| compound | space group | method | energy of formation [eV per atom] | measured |
|---|---|---|---|---|
| rock-salt InTe | - | BLYP | -0.3 | InTe (I4/mcm): formation enthalpy = -17.2 kcal/mol (298 K) |
| intermetallic Pd₂HfIn | Fm-3m, #225 | BEEF-vdW | -0.6 | - |
| MnP-type CoP | - | rev-vdW-DF2 | -0.6 | formation enthalpy = -125.6 kJ/mol (298 K, relative to white phosphorus) |
| alpha-SnO | - | LAK | -1.4 | formation enthalpy = -280.7 kJ/mol (298 K) |
| intermetallic GdNi | Cmcm, #63 | r²SCAN+D4 | -0.3 | formation enthalpy = -60 kJ/mol (by direct synthesis calorimetry) |
| cesium gadolinium zinc telluride (CsGdZnTe₃) | Cmcm, #63 | AM05 | -1.1 | - |
| Bi2ZnB2O7 | Pba2 | GGA-PBE | -1.8 | - |
| MAX-phase Ti₂GeC | - | r²SCAN+D4 | -0.9 | - |
| half-Heusler TiNiSn | - | AM05 | -0.6 | - |
| AlB2-type CrB₂ | - | MACE-MPA-0 (a learned potential that was trained on PBE), at its own relaxed structure and not DFT's | -0.4 | formation enthalpy = -125.4 kJ/mol, or -0.43323 eV/atom (298 K) |
| corundum-type Co₄Nb₂O₉ | - | PBE0 | -2.1 | - |
| HoIr2 | Fd-3m | vdW-DF2 | -0.9 | - |